formula, space group, expt., method, result
lead chloride iodide, Pnma, -, r2SCAN+rVV10, density ρ 6.79 g/cm³; formation energy ΔE_cp relative to the most competing phases -6 meV atom⁻¹; cohesive energy per atom 3.06 eV per atom
PbHgS2, C2, -, HSE06+D3, calculated minimum direct band gap 1.82 eV; density ρ 8.22 g/cm³
tetragonal molybdenum digermanide, -, MoGe2 (Pnma): volume 15.65 Å³/atom (diffraction), r2SCAN meta-GGA, volume 15.0 Å^3/atom
CaPtBi, F-43m, -, isotropic Eliashberg theory in PBEsol, isotropic Eliashberg T_c 0.4 K
TaBeAlSi, I-4m2, -, r2SCAN meta-GGA, magnetic moment per atom 0.00 Bohr magnetons per atom
MgBe3Ge2O8, P3, -, HSE06 hybrid DFT, calculated electronic band gap 4.88 eV
Na3Dy2(BO3)3, Amm2, -, r2SCAN meta-GGA, density ρ 5.07 g/cm³; formation energy ΔE_cp relative to the most competing phases 11 meV atom⁻¹
Ra2MgF6, Fm-3m, -, HSE06 hybrid DFT, magnetic moment per atom 0.00 Bohr magnetons per atom